Calculations on ZrNbCN in P4/mmm (biaxially strained by +3.6% in the (001) plane) with DFT (PBE) yield a DOS within ~0.2 eV of E_F of 0.381 states/eV per atom and a mean Fermi speed of 7.568 10⁵ m/s. With r2SCAN+rVV10, we obtain for HfV4C2N3 in R3m (at 8 GPa) a calculated E_gap of 0.0 eV. With DFT (PBE), we obtain for Au₂PbPSb in Amm2 an average volume per atom of 27 Å³/atom. Calculations on BaTiO₃ in Pm3̄m (in the BaSnO₃ lattice) with DFT (PBE) yield a bulk elastic modulus of 83 GPa. When unstrained BaTiO3 (cubic perovskite, Pm-3m) is measured, the bulk modulus is 200 GPa. Calculations on CrSi₂ in Fm3̄m with WC (remark: without LO-TO splitting) yield a highest phonon wavenumber at q = 0 (without LO–TO splitting) of 321 1/cm. In experiments on CrSi2 (P6422), the highest zone-centre phonon is 456 cm⁻¹ (single crystal, 295 K, circularly polarised Raman). Calculations on In2CS in R3m with DFT (PBE) yield an average volume per atom of 21 Å³/atom. Calculations on sodalite-type Cd₄Al₆O₁₂S (-3% [111] uniaxial strain, lateral dimensions fixed) with HSE06@PBE yield a calculated E_gap of 4.3 eV. With PBE+D3(BJ), we obtain for ordered W₀.₅Mo₀.₅S₂ in P6̄m2 (under +5.4% shear between [11̄00] and [0001]) (remark: doubtful) an average electron effective mass of 0.55 m_0.